Calculated properties

[SevenNet-l3i5 (machine-learned potential)] GeSiO4 in P2/m: volume = 9 Å3/atom
[DFT-LDA] SnSe2 in I-42d (remark: doubtful: it relaxed to a cell whose proportions differ from the given one's by over 8%): volume = 28 Å3/atom; vs observed: SnSe2 (P-3m1): volume 25.64 Å³/atom (diffraction)
[DFT (PBEsol)] SrSnNCl in R3m: volume = 22 Å3/atom
[DFT (PBE)] GeSi2O6 in C222, -1.5% (001) biaxial strain: volume = 15 Å3/atom
[DFT (PBE)] Ag2TaNbO6 in P4/m: volume = 12 Å3/atom
[DFT (PBE)] LaCuSbCl in R3m: volume = 38 Å3/atom
[PBE+D3(BJ)] WNbS4 in P-6m2, +1% (0001) biaxial strain: volume = 18 Å3/atom
[AM05] cubic TaC: volume = 11 Å3/atom; vs observed: volume 11.04 Å³/atom (diffraction)
[rev-vdW-DF2] PbGe2SnTe5 in P3m1, external pressure of 0.5 GPa: volume = 30 Å3/atom
[DFT (PBE)] Cd2SSe in P3m1, ε_[0001] = +1%, uniaxial: volume = 28 Å3/atom
[DFT-LDA] SiGe in Cm, external pressure of 2 GPa: volume = 21 Å3/atom
[DFT (PBEsol)] PdNiSi2 in Pmn21, ε_[010] = +1.2%, uniaxial: volume = 13 Å3/atom
[DFT (PBE)] WC-type NbN in P-6m2, -0.8% (0001) biaxial strain: volume = 11 Å3/atom; vs observed: unstrained NbN (P-6m2): volume 10.44 Å³/atom (diffraction)
[CHGNet 0.3.0 (machine-learned potential)] high-temperature hexagonal CsCuCl3 in P63/mmc, at 1.5 GPa: volume = 26 Å3/atom; vs observed: CsCuCl3 (P6122) at ambient pressure: volume 26.94 Å³/atom (diffraction)
[DFT (PBE)] high quartz (SiO2), -1% (10-10) biaxial strain: volume = 14 Å3/atom; vs observed: unstrained SiO2 (P6222): volume 13.23 Å³/atom (diffraction)
[LAK] BaO2 in Pnma: volume = 17 Å3/atom; vs observed: BaO2 (I4/mmm): volume 16.52 Å³/atom (diffraction)
[PBEsol+U] AgCuSe in Cmcm: volume = 19 Å3/atom; vs observed: AgCuSe (Pmmn): volume 17.57 Å³/atom (diffraction)
[optB88-vdW] WMo2 in P-3m1: volume = 16 Å3/atom
[r2SCAN meta-GGA] HfZr3O8 in Cmmm: volume = 11 Å3/atom
[PET-MAD-S 1.6 (machine-learned potential)] tetragonal WSi2 in I4/mmm, -2.4% uniaxial strain along [001]: volume = 13 Å3/atom; vs observed: unstrained WSi2 (I4/mmm): volume 13.48 Å³/atom (diffraction)
[DFT (PBEsol)] VO2 in I4/mmm, nonmagnetic calculation: volume = 23 Å3/atom; vs observed: VO2 (P21/c): volume 9.79 Å³/atom (diffraction)
[SevenNet-l3i5 (machine-learned potential)] Hf2Ta3WC6 in C2, ε_[100] = +1%, uniaxial: volume = 12 Å3/atom
[PBE+D3(BJ)] HfTiCl8 in P2: volume = 26 Å3/atom
[PET-OMat-S (machine-learned potential)] FePdNi6 in P4/mmm, +4.5% (001) biaxial strain: volume = 12 Å3/atom
[DFT (PBEsol)] Cu2SSe in P3m1, +1% (0001) biaxial strain: volume = 18 Å3/atom
[r2SCAN meta-GGA] B2 SnSb: volume = 27 Å3/atom; vs observed: SnSb (Fm-3m): volume 28.79 Å³/atom (diffraction)
[PET-OMat-S (machine-learned potential)] L12 TiPt3, +1% (110) biaxial strain: volume = 16 Å3/atom; vs observed: unstrained TiPt3 (Pm-3m): volume 14.80 Å³/atom (diffraction)
[DFT (PBE)] ilmenite NaSbO3 in R-3: volume = 14 Å3/atom; vs observed: volume 12.92 Å³/atom (diffraction)
[SevenNet-l3i5 (machine-learned potential)] K3B2Nb3O12 in P31m: volume = 14 Å3/atom; vs observed: volume 13.16 Å³/atom (diffraction)
[DFT (PBEsol)] CoZnSi2As2 in R3m: volume = 16 Å3/atom
[DFT (PBEsol)] GaAl7As8 in C2/m, ε_[100] = -2.25%, uniaxial: volume = 18 Å3/atom
[r2SCAN meta-GGA] CaZnC2O6 in R-3: volume = 11 Å3/atom